At the PBE level, Ga2CuAgSe4 (No. 82) (-1% biaxial strain in the (001) plane) shows a volume per atom of 24.0 Å3/atom.

At the rev-vdW-DF2 level, SbBN2 (No. 164) (remark: without LO-TO splitting) shows a highest-frequency Γ mode without LO–TO splitting of 734 cm-1.

At the PBE+rVV10L level, VNbTi2O8 (No. 71) (-2.4% biaxial strain in the (010) plane) shows a calculated bandgap of 0.00 eV.

At the PBE+D3(BJ) level, GaInN2 (No. 8) shows a CBM effective mass of 0.06 mₑ.

According to LDA, SnSiO4 (No. 65) (+2.4% biaxial strain in the (001) plane) has a calculated bandgap of 1.57 eV.

At the PBE level, fluorite CdF2 (No. 225) shows a crystallographic density Dx of 6.042 g/cm³, an average nearest-neighbor distance of 2.377 Å, an a of 5.489 Å and a mean distance d_avg of the 8 nearest atoms from the Cd site of 2.377 Å. Experimentally, it has a density of 6.34 g/cm³ (fluorite, single crystal, 297.65 K) and a = 5.388 Å.

At the PET-MAD-S 1.6 (machine-learned potential) level, SnCuAg2 (No. 31) (-1% biaxial strain in the (001) plane) shows a strain energy per atom of 0.985 meV atom⁻¹ and an average in-plane stress (tensile positive) of -0.920 GPa.

According to PBEsol, LiK3Ge4 (No. 62) has an E_f of -0.25 eV atom⁻¹.

According to MACE-MPA-0 (machine-learned potential), Fe3VN (No. 123) (-1% biaxial strain in the (110) plane) has a strain energy per atom of 2.914 meV atom⁻¹ and an average in-plane stress (tensile positive) of -4.354 GPa.

At the LDA level, BaCrSb2 (I4/mmm) shows a D(E) averaged from about 0.2 eV below to about 0.2 eV above EF of 0.755 states/eV per atom and a maximum local spin moment of 2.885 μB.

At the PBEsol level, ScLiAs2O7 (No. 5) shows a volume per atom of 12.5 Å3/atom.

At the r²SCAN level, B4N3P (No. 8) (+0.75% biaxial strain in the (001) plane) shows a volume per atom of 7.4 Å3/atom.

At the PBE level, MoP (No. 187) (-1.6% biaxial strain in the (0001) plane) shows an a of 3.189 Å, a lattice constant c of 3.227 Å, a crystallographic density Dx of 7.414 g/cm³, an average nearest-neighbor distance of 2.448 Å, a d_min(P–first shell) of 2.448 Å and a maximum distance from P to its first-shell neighbors of 2.448 Å. In the lab, unstrained MoP (hP2, P-6m2) shows a = 3.23 Å. In the lab, unstrained MoP (hexagonal, P-6m2) shows a density of 7.34 g/cm³ (298 K).

At the GW (G0W0@PBE) level, TiGeO4 (No. 65) (at 5 GPa) shows a calculated bandgap of 2.96 eV.

According to GFN1-xTB (tight binding), In8P7As (No. 146) (-2.4% uniaxial strain along [0001]) has a volume per atom of 23.6 Å3/atom.

At the r²SCAN level, Sr2Hf2O5Te (I422) (at 4 GPa) shows a harmonic mean of the directional hole effective masses of 0.369 mₑ.

According to PBEsol, a 2D form of Bi2PbTe4 has an electron affinity (EA) of 4.44 eV.

According to LDA, HfVCN (R3m) has an E_f of -1.25 eV atom⁻¹.

At the PBEsol level, MgCe (No. 221) (+2.4% uniaxial strain along [001]) (remark: without LO-TO splitting) shows a highest-frequency Γ mode without LO–TO splitting of 226 cm-1.

At the LDA level, CoNiSn (P3m1) shows a magnetization M of 0.02 Bohr magnetons per atom.

According to PBE+U, olivine FeLiAsO4 (No. 62) has a volume per atom of 11.7 Å3/atom.

According to PBE, Ba2ZrTiO6 (Amm2) has a calculated Eg (direct) of 3.123 eV.

At the r²SCAN level, Si2GeSn (No. 160) shows a wavenumber of the lowest-lying optical phonon at the Brillouin zone centre (negative if imaginary) of 65.65 cm-1.

At the PBEsol level, a 2D form of MoWTe4 shows an E_f of -0.16 eV atom⁻¹.